Cs2KFe(CN)6 (P21/c): calculated and measured properties

### Volume
| source | value | notes |
|---|---|---|
| r2SCAN | 21.74 Å³/atom | calculated |
| measured | 20.92 Å³/atom | diffraction |